First-principles data

Y2TeO6 [I-42m, tetragonal] by r²SCAN => theoretical band gap 2.81 eV
CuInSeS [P-4, tetragonal] by PET-MAD-S 1.6 (machine-learned potential) (remark: without LO-TO splitting) => highest zone-center phonon frequency 306 cm-1
YbAsO4 [I41/amd] by HSE => volume 12.5 Å³/atom; vs experiment: volume = 12.64 Å³/atom (293 K, diffraction)
HgSc2Zr [P4/mmm, tetragonal] by SevenNet-l3i5 (machine-learned potential) => formation energy -0.18 eV/atom
Pb2MgSn2S5 [R-3m, rhombohedral] by PET-OMAD-S (machine-learned potential) => formation energy -0.67 eV/atom
Be2Zn3S5 [R3m, rhombohedral] by GGA-PBEsol => mean electron effective mass 0.42 m_e
ZrMo2Se8 [P-3m1, trigonal] by DFT-LDA => volume 26.0 Å³/atom
Sb5BP6 [C2/m, monoclinic] by AM05 => density of states within about 0.4 eV of the Fermi level 0.274 states/eV per atom
SrZrSe3 [Pnma, orthorhombic], -0.5% uniaxial strain along [001] by GGA-PBEsol => energy relative to the unstrained cell 0.134 meV/atom, uniaxial stress, positive in tension -0.325 GPa
PdNi2Ag2In [P3m1, trigonal], on the lattice of PdNi2Cu2In by GGA-PBEsol => mean distance to the nearest neighbour 2.525 Å, mean distance from the Ag site to its 14 nearest neighbours 2.741 Å
1T-PtSe2 [P-3m1, trigonal] by DFT-LDA => density of states within about 0.2 eV of the Fermi level 0.281 states/eV per atom, mean Fermi velocity 4.506 10⁵ m/s
Sn2Ge5Te7 [R-3m, rhombohedral], +1% uniaxial strain along [0001] by GGA-PBEsol => volume 27.3 Å³/atom
Na2NiCrF7 [Imma], -1.5% biaxial strain in the (001) plane by PBE0 => net magnetic moment 0.45 μB/atom
AuPd3 [Cmmm] by optB88-vdW => density of states within about 0.2 eV of the Fermi level 1.527 states/eV per atom, mean Fermi velocity 2.574 10⁵ m/s
Cs2AuAs [Cmcm] by r²SCAN => volume 37.1 Å³/atom
VMo2Si3C6 [P3m1], +1% uniaxial strain along [1-100] by r²SCAN => lattice constant a 3.147 Å, lattice constant c 15.95 Å, density 4.877 g/cm³, mean distance to the nearest neighbour 1.920 Å, shortest distance from Si to its first shell of neighbours 1.894 Å, longest distance from Si to its first shell of neighbours 1.920 Å
Hf3Ti2Se7Te3 [P3m1, trigonal] by r2SCAN+D3(BJ) => density 6.818 g/cm³, mean distance to the nearest neighbour 2.660 Å, lattice constant a 3.732 Å, lattice constant c 31.63 Å, mean distance from the Ti site to its 6 nearest neighbours 2.633 Å
TaVCo6 [Pmm2, orthorhombic] by r²SCAN (remark: doubtful) => bulk modulus 202 GPa
Ba5Se2S2Te [Immm, orthorhombic] by M05 => theoretical band gap 3.78 eV
Ba2CdSe2F2 [P-4m2, tetragonal] by HSE => formation energy -2.61 eV/atom
SnSiGe2 [Pmc21] by r²SCAN => lattice constant a 4.089 Å, lattice constant b 7.124 Å, lattice constant c 6.780 Å, density 4.910 g/cm³, mean distance to the nearest neighbour 2.460 Å
Ga3PAs2 [I-4m2] by SevenNet-0+D3(BJ) (machine-learned potential) (remark: without LO-TO splitting) => highest zone-center phonon frequency 335 cm-1
HgZnSSe [R3m], +1.5% biaxial strain in the (0001) plane by GGA-PBEsol => lowest optical phonon at the zone centre (negative if imaginary) 32.98 cm⁻¹
vacancy-ordered double perovskite Rb2TeCl6 by GW (G0W0@PBEsol) => theoretical band gap 4.07 eV; vs experiment: optical gap = 2.38 eV (300 K, diffuse reflectance)